DFT results

SrCaH4 (space group Pmn2_1), (1 0 0) facet, 7.5 Å slab; optB88-vdW (remark: doubtful: it includes the strain energy of another functional's geometry); surface formation energy 0.72 J/m2
hexagonal lanthana, Y_La, site fraction 1/12; DFT-PBE; substitutional energy -0.05 eV
orthorhombic germanium monosulfide (space group Pnma), freestanding sheet, number of layers: 2; rev-vdW-DF2; ⟨dNN⟩ 2.433 angstrom; distance between the outermost atomic planes 7.860 angstrom; avg. interlayer spacing 5.239 angstrom
tin(IV) sulfide (space group Fd-3m), (0 0 1) facet, 13.2 Å slab; DFT-PBE; computed minimum direct band gap 0.833 eV; vs observed: bulk SnS2 (CdI2 type (C6), P-3m1): smallest direct gap 2.88 eV (direct transition, optical absorption)
HfTiSi2O8 (space group P1); PBE0; computed electronic band gap 6.77 eV
GaAl3B2As4P2 (space group Cm); DFT-PBE; mass density 3.868 g/cm³; ⟨dNN⟩ 2.215 angstrom; lattice parameter a 14.18 angstrom; b 3.725 angstrom; c lattice constant 8.984 angstrom; cell angle beta (conventional cell) 105.0 degrees
HgSiN2 (space group R3m); DFT-PBEsol; lattice parameter a 3.121 angstrom; c lattice constant 17.61 angstrom
CoCu (space group P-6m2), (11-20) facet, 7.4 Å slab; DFT-PBEsol; density of states within about 0.2 eV of the Fermi energy 1.110 states/eV per atom; DOS spin polarization near EF -72.94 %; maximum local spin moment 1.802 Bohr magnetons
YTaSe3S3 (space group Pm); DFT-r2SCAN (remark: doubtful: it includes the strain energy of another functional's geometry); formation energy from the elements -1.05 eV/atom
WTeO6 (space group R-3), (10-10) surface, 5.9 Å film; DFT-r2SCAN; conduction band minimum below the vacuum level 6.54 eV
LiSrTiH6 (space group F-43m), Cd_Li, site fraction 1/4; HSEsol; computed highest occupied to lowest unoccupied eigenvalue gap 0.000 eV; net spin magnetic moment per cell 5 Bohr magnetons; maximum local spin moment 0.656 Bohr magnetons
Bi4Sb4SeS3Te8, freestanding sheet; HSEsol (remark: doubtful: it includes the strain energy of another functional's geometry); E_mix (reference: BiSbSeTe2 and BiSbSTe2 sheets of the same type) -0.091 meV per atom
Sr2InSbN4 (space group C2/m); MACE-MPA-0 (machine-learned potential); average volume per atom 14.9 Å3/atom
Li3Ag (space group P6_3/mmc); DFT-r2SCAN; density of states within about 0.4 eV of the Fermi energy 0.323 states/eV per atom
CoNi2Al3 (space group P-3m1), Cu_Co, site fraction 1/6; DFT-PBEsol; lattice parameter a 4.041 angstrom; c lattice constant 4.953 angstrom; mean dopant–neighbour distance over the 8 closest atoms 2.517 angstrom; relative change in volume per atom 0.716 %
Cu3In2AlO6 (space group C2/m), (1 0 0) facet, 21.1 Å slab; DFT-PBEsol; computed minimum direct band gap 0.176 eV
lanthanum yttrium oxide (space group P3m1); SevenNet-0 (machine-learned potential); average volume per atom 15.3 Å3/atom
Mg2PCl (space group P-6m2), (11-20) facet, 6.7 Å slab; DFT-PBEsol; ionization potential (IP) 4.92 eV
NaAlGe (space group P4/nmm); DFT-PBEsol; formation energy from the elements -0.19 eV/atom
orthorhombic BaCl2 (space group Pnma), (010) surface, 7.0 Å film; PBE0@PBE; computed electronic band gap 7.29 eV
γ-indium monoselenide (space group R3m), freestanding sheet, 1L; PBE0@PBE; computed electronic band gap 3.02 eV; vs observed: InSe (gamma, layered, R3m): optical gap 1.9 eV (few layers, 2 layers, photoluminescence)
ScGaN2 (space group P3m1), (11-20) surface, 10.1 Å film; DFT-r2SCAN (remark: doubtful: it includes the strain energy of another functional's geometry); surface formation energy 1.46 J/m2
Pt2GeSi, thin film exposing the (100) face, film thickness ca. 8 Å, Miller indices {110} in the underlying tetragonal lattice, Pd substitution at the outermost Ge positions; DFT-PBE; density of states within about 0.2 eV of the Fermi energy 0.616 states/eV per atom
ScHf2Zr2AlN2 (space group P3m1); SevenNet-l3i5 (machine-learned potential); Voigt–Reuss–Hill shear modulus 48.10 GPa; Hill-averaged Young's modulus 128.5 GPa; highest phonon frequency at q = 0 for the cell used in the calculation 444.1 cm^-1; alloy formation enthalpy from the P-6m2 parent compounds ScHf4AlN2 and ScZr4AlN2 -9.912 meV per atom
TiVO4 (space group P-42_1m); DFT-PBEsol; density of states within about 0.4 eV of the Fermi energy 0.395 states/eV per atom; DOS spin polarization near EF 81.34 %; maximum local spin moment 0.925 Bohr magnetons
Cr2In (space group I4/mmm), (1 0 0) facet, 9.0 Å slab; DFT-r2SCAN; density of states within about 0.2 eV of the Fermi energy 0.645 states/eV per atom
Y3NbO7 (space group Cmcm); SevenNet-0 (machine-learned potential); Voigt–Reuss–Hill shear modulus 69.71 GPa; Hill-averaged Young's modulus 178.1 GPa; highest phonon frequency at q = 0 for the cell used in the calculation 846.8 cm^-1; vs observed: Y3NbO7 (Fm-3m): Young's modulus 236 GPa
Al2SbAs (space group P-4m2), P_As, site fraction 1/8; DFT-PBEsol; lattice parameter a 4.173 angstrom; c lattice constant 5.910 angstrom; mean dopant–neighbour distance over the 4 closest atoms 2.424 angstrom; relative change in volume per atom -0.708 %
Ge3Si3P4As2, freestanding sheet; DFT-PBEsol; lattice parameter a 3.605 angstrom; b 20.95 angstrom; distance between the outermost atomic planes 4.982 angstrom
platinum diarsenide (space group Pa-3), Co_Pt, site fraction 1/8; DFT-PBEsol; computed widest DOS gap near the Fermi level EF 0.206 eV; computed highest occupied to lowest unoccupied eigenvalue gap 0.000 eV; vs observed: undoped PtAs2 (Pa-3): band gap 0.5 eV (polycrystal, thermal gap, approximate, sintered sample, resistivity vs temperature)
tantalum tetratelluride (space group P4/mcc), (1 0 0) facet, 13.2 Å slab; DFT-PBE; surface formation energy 0.10 J/m2
L12-ordered Fe3Pt, (1 1 1) facet, 6.4 Å slab; PW91; density of states within about 0.2 eV of the Fermi energy 1.266 states/eV per atom; DOS spin polarization near EF -66.37 %; maximum local spin moment 2.918 Bohr magnetons